Calculations on cubic perovskite CsHgF$_{3}$ with DFT (PBEsol) yield a static k value of 16.
With DFT (PBEsol), we obtain for Mo1 S5 Ti1 (Pmn2$_{1}$, orthorhombic) (at p = 4 GPa) a mean atomic volume of 20 Å^3/atom.
With DFT (PBE), we obtain for Ge2 Ta1 (I4/mmm, tetragonal) a mean atomic volume of 16 Å^3/atom. In the lab, Ge2 Ta1 (P6222) shows a volume of 15.79 Å³/atom (diffraction).
With DFT (PBEsol), we obtain for ordered Sn$_{0.5}$Si$_{0.5}$O$_{2}$ (P2$_{1}$, monoclinic) (-1.5% (010) biaxial strain) a longest Si bond length in the first coordination shell of 1.642 Å and an ε$_{zz}$ (z normal to the (010) plane) of 0.363 %.
With DFT-LDA, we obtain for anatase HfO$_{2}$ (remark: doubtful) a hole conductivity effective mass (directional harmonic mean) of 1.077 m_e.
With DFT-LDA, we obtain for Hf3Co3GeSi2 (P-6) a mass per unit volume of 11.16 g/cm³, an average distance from each atom to its closest neighbor of 2.472 Å, a unit-cell parameter a of 6.197 Å, a c-axis lattice parameter of 3.763 Å and an avg. NN distance at the Hf site (15 neighbors) of 2.898 Å.
Calculations on Cd1 Hg1 S1 Te1 (R3m, rhombohedral) (at p = 0.5 GPa) with Stillinger-Weber (force field) yield a mean atomic volume of 29 Å^3/atom.
With DFT (PBEsol), we obtain for Co2 Ge3 Ni2 Si1 (Pm, monoclinic) (-3% strain along [010], no Poisson relaxation) an average distance from each atom to its closest neighbor of 2.283 Å, a d$_{min}$(Ni–first shell) of 2.263 Å and a longest Ni bond length in the first coordination shell of 2.808 Å.
With DFT (PBE), we obtain for hexagonal La$_{2}$O$_{3}$ (+0.5% (0001) biaxial strain) an ε$_{zz}$ (z normal to the (0001) plane) of -0.601 %.
Calculations on C1 Fe3 (Pnma, orthorhombic) (-1.6% (001) biaxial strain) with DFT (PBEsol) yield a near-Fermi-level density of states (DOS, window half-width ≈ 0.4 eV) of 1.008 states/eV per atom, a degree of spin polarisation around E$_{F}$ of -3.45 %, a largest local spin magnetic moment μ$_{spin}$ of 1.747 μB and a mean in-plane stress (negative in compression) of -5.981 GPa.
Calculations on Fe5 Pt2 Ru1 (Cmmm, orthorhombic) with r2SCAN meta-GGA yield a theoretical energy gap of 0.0 eV.
Calculations on I1 Na2 O8 P1 (P3, trigonal) with r2SCAN meta-GGA (remark: doubtful: it includes the strain energy of another functional's geometry) yield an E$_{form}$ of -1.1 eV/atom.
Calculations on wurtzite HgS (P6$_{3}$mc, hexagonal) with DFT (PBEsol) yield a mass per unit volume of 7.564 g/cm³, an average distance from each atom to its closest neighbor of 2.547 Å, a unit-cell parameter a of 4.167 Å, a c-axis lattice parameter of 6.795 Å and an avg. NN distance at the S site (4 neighbors) of 2.550 Å. Measurements on HgS (cinnabar, P3121) find a density of 8.05 g/cm³ (single crystal).
Calculations on SnPtS4 (C2/m) (+3% biaxial strain in the (001) plane, other dimensions held) with PBE+D3(BJ) yield an electron effective mass m* of 0.45 m_e.
With r2SCAN+rVV10, we obtain for Cd1 O2 Sn1 (P4mm, tetragonal) a unit-cell parameter a of 3.883 Å, a c-axis lattice parameter of 4.410 Å, a mass per unit volume of 6.570 g/cm³, an average distance from each atom to its closest neighbor of 2.185 Å, a d$_{min}$(Sn–first shell) of 2.168 Å and a longest Sn bond length in the first coordination shell of 2.168 Å.
With DFT (PBEsol), we obtain for C1 Ge2 Si2 Sn1 (P3m1, trigonal) (at p = 5 GPa) a mean atomic volume of 18 Å^3/atom.